AM05 predicts that the (110) surface of chalcopyrite copper indium selenide (8.3 Å slab) has an ionization energy of 4.94 eV. In the lab, CuInSe2 (I-42d) shows an ionisation energy of 5.65 eV (single crystal, (011) face, photoelectron spectroscopy). HSE06 gives the (111) surface of diamond cubic elemental silicon (9.5 Å slab, dangling bonds saturated with H) an ionization energy of 5.22 eV. vdW-DF-cx predicts that the (11-20) surface of CsRbClI (space group R3m) (5.1 Å film) has an ionization energy of 5.12 eV. PBE predicts that the (10-10) surface of alpha-gallium mononitride (8.4 Å slab) has an ionization energy of 5.66 eV. Experiment gives GaN (P63mc) an ionisation energy of 7.5 eV (p-type; sum of electron affinity and band gap). PBE gives a sheet of ZrSnS<sub>4</sub> an ionization energy of 6.60 eV. LDA gives a sheet of WMo<sub>2</sub>S<sub>3</sub>Se<sub>3</sub> (remark: doubtful) an ionization energy of 5.88 eV. HSE06@PBE gives the (100) surface of In<sub>2</sub>Al<sub>3</sub>P<sub>4</sub>As (space group No. 44) (4.0 Å slab) an ionization energy of 6.18 eV. PBE0@PBE predicts that the (110) surface of B1 aluminium nitride (11.5 Å slab) has an ionization energy of 5.87 eV. Measurements on AlN (P63mc) find an ionisation energy of 9.5 eV (air-exposed epitaxial film, unchanged after sputter and anneal, synchrotron ARUPS).